First-principles data

## InAlAsSb (P3m1, no. 156), [11-20] axis strained uniaxially by +0.5%
PET-OMat-S+D3(BJ) (machine-learned potential) results
V/N: 29 A^3/atom

## strontium iridium chromium oxide (Sr3IrCr2O9) (C2/c, no. 15)
r²SCAN results
net magnetic moment μ: 0.0 μB per atom

## ZrGe3Si2N8 (Pm, no. 6)
HSE06@PBE results
calculated min. direct gap: 3.483 eV

## Al3NP2 (P3m1, no. 156), under biaxial strain of +3% in the (0001) plane
B3LYP results
calculated electronic band gap: 1.6 eV

## scandium orthoaluminate (Cm, no. 8)
MACE-MPA-0 (machine-learned potential) results
V/N: 11 A^3/atom
experiment: ScAlO3 (Pnma): volume 9.30 Å³/atom (283 K, diffraction)

## FeRhAl2 intermetallic (Fm-3m, no. 225)
GGA-PBEsol results
Poisson's ratio (Hill): 0.259
speed of sound (longitudinal, polycrystalline): 7.066 km s⁻¹
transverse elastic wave velocity in the polycrystal: 4.031 km s⁻¹
Debye temperature (elastic): 575.5 K

## theta-tantalum(III) nitride (P-6m2, no. 187)
GGA-PBE results
remark: without LO-TO splitting
highest Γ-point phonon frequency: 529 cm-1

## In3GaSe2S2 (R3m, no. 160)
r2SCAN+D3(BJ) results
V/N: 27 A^3/atom